{"formula": "KCr(SeO4)2", "sg": "C2/m", "xc": "HSE06", "calculated band gap [eV]": 4.59}
{"formula": "Y2CuPdO6", "sg": "P2_1/c", "xc": "HSE06", "calculated band gap [eV]": 1.95}
{"formula": "Mg5CdS6", "sg": "C2/m", "xc": "HSE06", "calculated band gap [eV]": 3.06}
{"formula": "Cs2ZrF6", "sg": "P-3m1", "xc": "HSE06", "calculated band gap [eV]": 9.22}
{"formula": "Ca5PtAg2", "sg": "Pbam", "xc": "r²SCAN", "calculated band gap [eV]": 0.00}
{"formula": "Ba3Sr3Ag4", "sg": "Amm2", "xc": "r²SCAN", "calculated band gap [eV]": 0.00}
{"formula": "Sr2La2CuMnO8", "sg": "C2/m", "xc": "HSE06", "calculated band gap [eV]": 1.55}
{"formula": "Tl2BaCeF8", "sg": "Pmmm", "xc": "HSE06", "calculated band gap [eV]": 2.12}
{"formula": "CsRuTeO6", "sg": "Imma", "xc": "HSE06", "calculated band gap [eV]": 2.09}
{"formula": "Zn3BeO4", "sg": "Pmn21", "xc": "GW (G0W0@r²SCAN)", "calculated band gap [eV]": 4.14}
{"formula": "CsMnO4", "sg": "Pnma", "xc": "HSE06", "calculated band gap [eV]": 3.51}
{"formula": "La2RhIr3Ga4", "sg": "P-4m2", "xc": "r²SCAN", "calculated band gap [eV]": 0.00}
{"formula": "Ag3Au2Zn8", "sg": "R-3m", "xc": "r²SCAN", "calculated band gap [eV]": 0.00}
{"formula": "Rb2TiBr2Cl4", "sg": "I4/mmm", "xc": "HSE06", "calculated band gap [eV]": 2.95}
{"formula": "CsAgS", "sg": "Cmcm", "xc": "HSE06", "calculated band gap [eV]": 2.95}
{"formula": "GaPO4", "sg": "I-4", "xc": "HSE06", "calculated band gap [eV]": 6.82, "lab value": "GaPO4 (P3121): band gap = 7.1 eV"}
{"formula": "CsYAs2S7", "sg": "C2", "xc": "r²SCAN+rVV10", "calculated band gap [eV]": 1.89}
{"formula": "Cs10AlO5", "sg": "Pnnm", "xc": "HSE06", "calculated band gap [eV]": 0.00}
{"formula": "FeNi9In2", "sg": "P4/mmm", "xc": "HSE06", "calculated band gap [eV]": 0.00}
{"formula": "C12H11ClN4O2Pd", "sg": "C2/m", "xc": "HSE06", "calculated band gap [eV]": 2.38}
{"formula": "BaSb2S4", "sg": "P2_1/c", "xc": "HSE06", "calculated band gap [eV]": 2.17}
{"formula": "Pb(PF6)F", "sg": "P-1", "xc": "HSE06", "calculated band gap [eV]": 7.21}
{"formula": "YMn7O12", "sg": "Im-3", "xc": "HSE06", "calculated band gap [eV]": 0.00}
{"formula": "MgSiF6", "sg": "Fm-3m", "xc": "HSE06", "calculated band gap [eV]": 10.02}